Calculated properties

crystal & symmetry & case & method & remark & result & lab value \\
\hline
V2Sn & I4/mmm & +1% biaxial strain in the (100) plane & r2SCAN & - & lattice constant c 8.967 Å; density 7.715 g/cm³; mean distance to the nearest neighbour 2.645 Å; shortest distance from Sn to its first shell of neighbours 2.807 Å; longest distance from Sn to its first shell of neighbours 2.847 Å; strain normal to the (100) plane -0.962 % & - \\
VNbWC3 & I4mm & +0.5% uniaxial strain along [100] & r2SCAN & - & lattice constant c 13.05 Å; density 9.749 g/cm³; mean distance to the nearest neighbour 2.099 Å; shortest distance from Nb to its first shell of neighbours 2.102 Å; longest distance from Nb to its first shell of neighbours 2.309 Å; mean transverse strain -0.136 % & - \\
Al$_{7}$As$_{3}$P$_{2}$Sb$_{2}$ & R3m, #160 & biaxially strained by +1.5% in the (10-10) plane & r2SCAN & - & lattice constant c 71.09 Å; density 3.490 g/cm³; mean distance to the nearest neighbour 2.478 Å; shortest distance from P to its first shell of neighbours 2.396 Å; longest distance from P to its first shell of neighbours 2.476 Å; strain normal to the (10-10) plane -0.906 % & - \\
NaGaO2 & I-42d & -3% biaxial strain in the (100) plane & r2SCAN & - & lattice constant c 7.438 Å; density 4.198 g/cm³; mean distance to the nearest neighbour 1.950 Å; shortest distance from Ga to its first shell of neighbours 1.835 Å; longest distance from Ga to its first shell of neighbours 1.846 Å; strain normal to the (100) plane 2.164 % & unstrained NaGaO2 (β-NaFeO2 type, Pna21): density = 3.91 g/cm³ \\
SiSn & P3m1 & +1.2% biaxial strain in the (10-10) plane & PBEsol & - & lattice constant c 10.66 Å; density 4.487 g/cm³; mean distance to the nearest neighbour 2.563 Å; shortest distance from Si to its first shell of neighbours 2.502 Å; longest distance from Si to its first shell of neighbours 2.630 Å; strain normal to the (10-10) plane -1.035 % & - \\
gallium telluride & R-3m, #166 & +0.75% strain applied along the [11-20] axis & r²SCAN+D3(BJ) & - & lattice constant c 25.25 Å; density 5.360 g/cm³; mean distance to the nearest neighbour 2.540 Å; shortest distance from Te to its first shell of neighbours 2.665 Å; longest distance from Te to its first shell of neighbours 2.672 Å; mean transverse strain -0.186 % & unstrained GaTe (monoclinic, C2/m): density = 5.44 g/cm³ \\
As$_{2}$GeTe$_{4}$ & R-3m, #166 & -3.6% strain applied along the [1-100] axis & r²SCAN+rVV10 & - & lattice constant c 40.89 Å; density 6.353 g/cm³; mean distance to the nearest neighbour 2.836 Å; shortest distance from Te to its first shell of neighbours 2.785 Å; longest distance from Te to its first shell of neighbours 2.989 Å; mean transverse strain 1.200 % & unstrained As2GeTe4 (trigonal, R-3m): a = 4.083, c = 40.38 Å, density = 6.26 g/cm³ (X-ray density) \\
Al$_{2}$AsInP$_{2}$ & P3m1, #156 & biaxially strained by +4.5% in the (10-10) plane & r2SCAN & - & lattice constant c 10.33 Å; density 3.476 g/cm³; mean distance to the nearest neighbour 2.468 Å; shortest distance from As to its first shell of neighbours 2.521 Å; longest distance from As to its first shell of neighbours 2.602 Å; strain normal to the (10-10) plane -2.742 % & - \\
ilmenite-type zinc metagermanate & R-3, #148 & biaxially strained by -1.5% in the (11-20) plane & r2SCAN & - & lattice constant c 13.64 Å; density 6.386 g/cm³; mean distance to the nearest neighbour 1.883 Å; shortest distance from O to its first shell of neighbours 1.853 Å; longest distance from O to its first shell of neighbours 1.993 Å; strain normal to the (11-20) plane 1.101 % & ZnGeO3 (ilmenite type, high-pressure phase, R-3): a = 4.957, c = 13.86 Å \\
delafossite silver aluminate & R-3m, #166 & biaxially strained by +2.4% in the (10-10) plane & r2SCAN & - & lattice constant c 18.83 Å; density 6.069 g/cm³; mean distance to the nearest neighbour 1.972 Å; shortest distance from Ag to its first shell of neighbours 2.166 Å; longest distance from Ag to its first shell of neighbours 2.166 Å; strain normal to the (10-10) plane -1.125 % & unstrained AgAlO2 (3-layer polytype, R-3m): a = 2.887, c = 18.316 Å (powder XRD) \\
Cl$_{6}$KPb$_{2}$Tl & R3, #146 & biaxially strained by +3% in the (10-10) plane & r2SCAN & - & lattice constant c 19.69 Å; density 4.232 g/cm³; mean distance to the nearest neighbour 2.923 Å; shortest distance from K to its first shell of neighbours 3.156 Å; longest distance from K to its first shell of neighbours 3.248 Å; strain normal to the (10-10) plane -3.804 % & - \\
GeInSbSe & P3m1, #156 & - & r²SCAN+D3(BJ) & doubtful: two programs disagree under rev-vdW-DF2 & lattice constant c 8.238 Å & - \\
CoF$_{6}$Tl & R-3, #148 & - & r2SCAN & - & lattice constant c 14.23 Å; density 5.832 g/cm³; mean distance to the nearest neighbour 1.941 Å & - \\
rutile tin dioxide & P4$_{2}$/mnm, #136 & biaxially strained by -1% in the (100) plane & r2SCAN & - & lattice constant c 3.176 Å; density 6.920 g/cm³; mean distance to the nearest neighbour 2.061 Å; shortest distance from O to its first shell of neighbours 2.061 Å; longest distance from O to its first shell of neighbours 2.062 Å; strain normal to the (100) plane 1.286 % & unstrained SnO2 (P42/mnm): a = 4.72, c = 3.17 Å; unstrained SnO2 (tetragonal, P42/mnm): density = 6950 kg/m³, or 6.95 g/cm³ (293 K) \\
scheelite-type barium molybdate & - & +1.6% strain applied along the [100] axis & r2SCAN & - & lattice constant c 12.70 Å; density 4.890 g/cm³; mean distance to the nearest neighbour 1.933 Å; shortest distance from Ba to its first shell of neighbours 2.738 Å; longest distance from Ba to its first shell of neighbours 2.804 Å; mean transverse strain -0.610 % & unstrained BaMoO4 (scheelite, I41/a): density = 4.975 g/cm³; unstrained BaMoO4 (tetragonal, I41/a): a = 5.581, c = 12.819 Å (ball-milled 30 min at 850 rpm, 27 nm crystallites, powder XRD) \\
CdCu$_{2}$SnTe$_{4}$ & I-42m, #121 & +1.5% strain applied along the [100] axis & r2SCAN & - & lattice constant c 12.30 Å; density 5.939 g/cm³; mean distance to the nearest neighbour 2.648 Å; shortest distance from Cu to its first shell of neighbours 2.589 Å; longest distance from Cu to its first shell of neighbours 2.590 Å; mean transverse strain -0.555 % & unstrained CdCu2SnTe4 (I-42m): a = 6.198, c = 12.256 Å (powder); unstrained CdCu2SnTe4 (tetragonal, I-42m): density = 6.1318 g/cm³ (calculated from lattice parameters, X-ray diffraction) \\
MgTe & R-3m & -2% uniaxial strain along [11-20] & HSE06+D3 & - & lattice constant c 21.48 Å; density 3.854 g/cm³; mean distance to the nearest neighbour 2.768 Å; shortest distance from Te to its first shell of neighbours 2.768 Å; longest distance from Te to its first shell of neighbours 2.882 Å; mean transverse strain 0.722 % & unstrained MgTe (β, wurtzite, P63mc): density = 3.81 g/cm³ \\
AsBiLu$_{2}$O$_{8}$ & C2, #5 & biaxially strained by +2.4% in the (001) plane & r2SCAN & doubtful: the cells may differ in a second way, such as a distortion that only some of them made, so their differences needn't come from the stated change & lattice constant c 5.220 Å; density 8.535 g/cm³; mean distance to the nearest neighbour 1.930 Å; longest distance from As to its first shell of neighbours 1.730 Å; strain normal to the (001) plane -2.266 % & - \\
F$_{2}$Sr$_{2}$Te$_{2}$Zn & P-4m2, #115 & biaxially strained by +3.6% in the (100) plane & r2SCAN & - & lattice constant c 9.677 Å; density 5.002 g/cm³; mean distance to the nearest neighbour 2.583 Å; shortest distance from Te to its first shell of neighbours 2.682 Å; longest distance from Te to its first shell of neighbours 2.732 Å; strain normal to the (100) plane -1.750 % & - \\
Pt$_{4}$Ti$_{3}$ & I4/mmm, #139 & +1.6% strain applied along the [100] axis & r2SCAN & - & lattice constant c 19.87 Å; density 13.74 g/cm³; mean distance to the nearest neighbour 2.632 Å; shortest distance from Ti to its first shell of neighbours 2.582 Å; longest distance from Ti to its first shell of neighbours 3.399 Å; mean transverse strain -0.666 % & - \\
Cu2HgSnS4 & I-42m & -0.8% uniaxial strain along [100] & r2SCAN & - & lattice constant c 10.96 Å; density 5.601 g/cm³; mean distance to the nearest neighbour 2.356 Å; shortest distance from S to its first shell of neighbours 2.306 Å; longest distance from S to its first shell of neighbours 2.568 Å; mean transverse strain 0.328 % & unstrained Cu2HgSnS4 (tetragonal, I-42m): c = 10.882 Å, density = 5.56 g/cm³ (experimental density) \\
AsBaHHg & P4/nmm, #129 & - & PBEsol & doubtful & lattice constant c 8.428 Å & - \\
CaCuF$_{6}$ & R-3, #148 & - & r2SCAN & - & lattice constant c 14.20 Å; density 3.503 g/cm³; mean distance to the nearest neighbour 1.876 Å; shortest distance from Cu to its first shell of neighbours 1.817 Å; longest distance from Cu to its first shell of neighbours 1.817 Å & - \\
Li$_{2}$S$_{3}$Si & Cmc2$_{1}$, #36 & under 8 GPa pressure & r2SCAN & - & lattice constant c 5.734 Å; density 2.261 g/cm³; mean distance to the nearest neighbour 2.139 Å; longest distance from Li to its first shell of neighbours 2.335 Å; change in volume -13.58 % & Li2S3Si (Cmc21): a = 11.664, b = 6.735, c = 5.926 Å (300 K, powder X-ray diffraction, on the paper's own axes); Li2S3Si (equilibrium orthorhombic, Cmc21) at ambient pressure: density = 1.97 g/cm³ (calculated from lattice parameters) \\
In$_{2}$N$_{6}$Sc$_{3}$Y & P3m1, #156 & biaxially strained by +1.5% in the (10-10) plane & HSE06 & - & lattice constant c 16.11 Å; density 5.956 g/cm³; mean distance to the nearest neighbour 2.283 Å; shortest distance from Y to its first shell of neighbours 2.355 Å; longest distance from Y to its first shell of neighbours 2.392 Å; strain normal to the (10-10) plane -0.798 % & - \\
Br$_{2}$CaSr & R-3m, #166 & -1.5% strain applied along the [1-100] axis & r2SCAN & - & lattice constant c 29.49 Å; density 2.979 g/cm³; mean distance to the nearest neighbour 3.078 Å; shortest distance from Br to its first shell of neighbours 3.041 Å; longest distance from Br to its first shell of neighbours 3.189 Å; mean transverse strain 0.385 % & - \\
Pt$_{5}$Sr & P6/mmm, #191 & biaxially strained by -1.2% in the (10-10) plane & r2SCAN & - & lattice constant c 4.306 Å; density 15.93 g/cm³; mean distance to the nearest neighbour 2.742 Å; shortest distance from Sr to its first shell of neighbours 3.127 Å; longest distance from Sr to its first shell of neighbours 3.487 Å; strain normal to the (10-10) plane 1.280 % & unstrained Pt5Sr (Cu5Ca type, P6/mmm): a = 5.397, c = 4.364 Å (X-ray diffraction), density = 16.14 g/cm³ \\
AlInMgSe$_{4}$ & I-4, #82 & biaxially strained by +1% in the (110) plane & r2SCAN & - & lattice constant c 11.05 Å; density 4.108 g/cm³; mean distance to the nearest neighbour 2.456 Å; shortest distance from In to its first shell of neighbours 2.605 Å; longest distance from In to its first shell of neighbours 2.611 Å; strain normal to the (110) plane -0.721 % & - \\
As$_{2}$Be$_{2}$Sr & P-3m1, #164 & - & r2SCAN & doubtful: two programs disagree under PBEsol & lattice constant c 7.101 Å & - \\
AuCu$_{3}$Li$_{4}$ & P4/mmm, #123 & - & r2SCAN & doubtful: two programs disagree under PBEsol & lattice constant c 7.748 Å & - \\
Zn4InGaO7 & P63/mmc & -2.4% biaxial strain in the (11-20) plane & r2SCAN & - & lattice constant c 32.05 Å; density 6.193 g/cm³; mean distance to the nearest neighbour 1.946 Å; shortest distance from Ga to its first shell of neighbours 1.890 Å; longest distance from Ga to its first shell of neighbours 1.939 Å; strain normal to the (11-20) plane 2.749 % & unstrained Zn4InGaO7 ((1,4)-type, P63/mmc): a = 3.284, c = 32.89 Å \\
strontium chloride & P-3m1, #164 & - & r²SCAN+D3(BJ) & doubtful: two programs disagree under rev-vdW-DF2 & lattice constant c 5.608 Å & - \\